DFT results

ordered Ge$_{0.5}$Si$_{2.5}$N$_{4}$ in Pm, #6, uniaxial strain ε = +1.5% along [010] / GFN1-xTB (tight binding) (remark: without LO-TO splitting) / highest Γ-point phonon frequency: 852 1/cm
hexagonal delafossite ScCuO$_{2}$, lattice fixed to that of CuInO$_{2}$ / LDA (remark: without LO-TO splitting) / highest Γ-point phonon frequency: 696 1/cm
rock-salt NaCl in Fm-3m, -1.5% uniaxial strain along [111] / PBE+D3 (remark: without LO-TO splitting) / highest Γ-point phonon frequency: 154 1/cm; vs experiment: NaCl (Fm-3m): highest zone-centre phonon 164 cm⁻¹ (film, far-infrared transmission)
ordered Ge$_{0.875}$Si$_{0.125}$ in Pmm2, #25, (100) biaxial strain, ε = +3% / PBEsol (remark: without LO-TO splitting) / highest Γ-point phonon frequency: 365 1/cm
Al2NP in R3m, +1% biaxial strain in the (0001) plane / PBE+D3(BJ) (remark: without LO-TO splitting) / highest Γ-point phonon frequency: 646 1/cm
fluorite ZrO$_{2}$ / PBE (remark: without LO-TO splitting) / highest Γ-point phonon frequency: 551 1/cm; vs experiment: ZrO2 (monoclinic, P21/c): highest zone-centre phonon 757 cm⁻¹ (highest Raman-active mode, Raman spectroscopy)
RuTe$_{2}$ in Pa-3, #205 / AM05 (remark: without LO-TO splitting) / highest Γ-point phonon frequency: 237 1/cm; vs experiment: highest zone-centre phonon 247 cm⁻¹ (single crystal, 80 K, far-infrared reflectance peak)
GaLiO$_{2}$ in P4/mmm, #123 / SevenNet-l3i5+D3(BJ) (machine-learned potential) (remark: without LO-TO splitting) / highest Γ-point phonon frequency: 640 1/cm
Sn$_{2}$GeSiO$_{8}$ in P-4m2, #115 / rigid-ion Morse (force field) (remark: without LO-TO splitting) / highest Γ-point phonon frequency: 1023 1/cm
1T-SnSe2 in P-3m1 / CHGNet 0.3.0+D3(BJ) (machine-learned potential) (remark: without LO-TO splitting) / highest Γ-point phonon frequency: 167 1/cm
AcH$_{2}$ in Fm-3m, #225, uniaxial strain ε = -2.25% along [111] / PBEsol (remark: without LO-TO splitting) / highest Γ-point phonon frequency: 968 1/cm
NiCl$_{2}$, two-dimensional crystal / PBE (remark: without LO-TO splitting) / highest Γ-point phonon frequency: 261 1/cm
Hg3As2 in Pn-3m / PET-MAD-S 1.6 (machine-learned potential) (remark: without LO-TO splitting) / highest Γ-point phonon frequency: 129 1/cm
Sc3GaN4 in P4/mmm / PET-MAD-S 1.6 (machine-learned potential) (remark: without LO-TO splitting) / highest Γ-point phonon frequency: 685 1/cm
SnMgN$_{2}$ in P3m1, #156 / PBE (remark: without LO-TO splitting) / highest Γ-point phonon frequency: 639 1/cm
YAgCs$_{2}$Cl$_{6}$ in P4/mmm, #123 / PET-MAD-S 1.6 (machine-learned potential) (remark: without LO-TO splitting) / highest Γ-point phonon frequency: 292 1/cm
Ta$_{2}$YTiO$_{8}$ in C2, #5 / SevenNet-l3i5 (machine-learned potential) (remark: without LO-TO splitting) / highest Γ-point phonon frequency: 751 1/cm
WMo7N8 in P2/m / SevenNet-0 (machine-learned potential) (remark: without LO-TO splitting) / highest Γ-point phonon frequency: 670 1/cm
tetragonal TiBaO$_{3}$ / PBEsol (remark: without LO-TO splitting) / highest Γ-point phonon frequency: 524 1/cm; vs experiment: highest zone-centre phonon 515 cm⁻¹ (single crystal, Raman)
C15 TaV2 in Fd-3m, +1.2% biaxial strain in the (001) plane / PBE (remark: without LO-TO splitting) / highest Γ-point phonon frequency: 354 1/cm
ordered Hf$_{0.25}$Zr$_{0.75}$O$_{2}$ in Immm, #71 / SevenNet-l3i5 (machine-learned potential) (remark: without LO-TO splitting) / highest Γ-point phonon frequency: 752 1/cm
β-tridymite SiO$_{2}$ in P6$_{3}$/mmc, #194, +1.6% uniaxial deformation along [0001], cell otherwise fixed / PET-OMAD-S (machine-learned potential) (remark: without LO-TO splitting) / highest Γ-point phonon frequency: 1202 1/cm; vs experiment: unstrained SiO2 (P42/mnm): highest zone-centre phonon 966.2 cm⁻¹ (Raman)
wurtzite CdTe in P63mc, +1.6% biaxial strain in the (0001) plane / PBE (remark: without LO-TO splitting) / highest Γ-point phonon frequency: 137 1/cm; vs experiment: unstrained CdTe (F-43m): highest zone-centre phonon 141 cm⁻¹ (Raman scattering)
Fe2Ga3Al3 in P2/m / PET-OMat-S (machine-learned potential) (remark: without LO-TO splitting) / highest Γ-point phonon frequency: 421 1/cm
GaInPAs in P3m1, #156 / GFN1-xTB (tight binding) (remark: without LO-TO splitting) / highest Γ-point phonon frequency: 320 1/cm
Hg$_{3}$CdS$_{3}$Se in Amm2, #38 / Stillinger-Weber (force field) (remark: without LO-TO splitting) / highest Γ-point phonon frequency: 351 1/cm
theophrastite (H$_{2}$NiO$_{2}$), at p = 2 GPa / rev-vdW-DF2 (remark: without LO-TO splitting) / highest Γ-point phonon frequency: 3591 1/cm; vs experiment: H2NiO2 (P-3m1) at ambient pressure: highest zone-centre phonon 3634 cm⁻¹ (powder, FTIR spectroscopy)
MoAl$_{2}$ in Fm-3m, #225, lattice fixed to that of Al$_{2}$Cu / PBEsol (remark: without LO-TO splitting) / highest Γ-point phonon frequency: 359 1/cm
Ir$_{6}$VScB in F-43m, #216 / MACE-MPA-0 (machine-learned potential) (remark: without LO-TO splitting) / highest Γ-point phonon frequency: 684 1/cm
HgZnTe2 in P-4m2, -1.5% biaxial strain in the (110) plane / PBE (remark: without LO-TO splitting) / highest Γ-point phonon frequency: 162 1/cm
Ge$_{2}$SnN$_{4}$ in Cc, #9 / PET-OMat-S (machine-learned potential) (remark: without LO-TO splitting) / highest Γ-point phonon frequency: 814 1/cm
Hf3TiAl2C2 in P3m1 / PET-MAD-S 1.6 (machine-learned potential) (remark: without LO-TO splitting) / highest Γ-point phonon frequency: 621 1/cm